Simulation summary

r2SCAN+U predicts that triclinic Ca2Ti5O9 (calcium titanium oxide) (space group P-1, No. 2) has a mean atomic volume of 11 Å^3/atom.

r²SCAN predicts that Pd6BiAs2 (space group P-62m) has a volumetric mass density of 11.03 g/cm^3, a decomposition energy ΔEd (compound minus competing phases) of 105 meV per atom, an E_coh of 3.88 eV per atom and a total DOS at the Fermi energy of 0.66 per eV per atom.

r2SCAN+rVV10 gives monoclinic GdAg12Cd11ZnGa11Te36 (space group Cm, No. 8) a volumetric mass density of 5.88 g/cm^3, a decomposition energy ΔEd (compound minus competing phases) of 40 meV per atom and an E_coh of 2.91 eV per atom.

r2SCAN+rVV10 gives rhombohedral K-Ni-In compound KNi3In4 (space group R-3m, No. 166) an average surface energy of the equilibrium crystal shape of 0.40 J/m^2, a fraction of the Wulff shape covered by the predominant {hkl} family of 75 %, a flatness of the Wulff polyhedron of 5.63, an elongation of the equilibrium crystal shape of 1, a particle sphericity from the Wulff construction of 0.58 and a formation energy of a 5 nm nanoparticle of -0.101 eV per atom.

r2SCAN+rVV10 predicts that NaSbS2 (space group R-3m) has a formation enthalpy of -0.8 eV per atom.

r2SCAN+U predicts that a neutral O vacancy in Cs9K3Mn2W4O24 (space group P-1) has a vacancy-induced Δμ_tot of 2 μ_B.

HSE gives trigonal Na2Li7As3 (sodium lithium arsenide) (space group P-3m1, No. 164) a calculated band gap of 1.7 eV.

r²SCAN predicts that Mn8TaSi7N16 (space group I-4) has a volumetric mass density of 5.00 g/cm^3, a decomposition energy ΔEd (compound minus competing phases) of 48 meV per atom and an E_coh of 5.46 eV per atom.

r²SCAN predicts that AgTaO3 (space group Pnma) has a formation enthalpy of -2.2 eV per atom.

r²SCAN predicts that trirutile MgTa2O6 has a mean atomic volume of 11 Å^3/atom. In the lab, it shows a volume of 11.38 Å³/atom (diffraction).

r²SCAN predicts that tetragonal Cs3ZnCl5 (cesium zinc chloride) (space group I4/mcm, No. 140) has a G of 8 GPa and an elastic modulus (E) of 20 GPa.

r²SCAN predicts that the (0001) surface of Cu2Al (space group P6122) has a WF of 4.8 eV.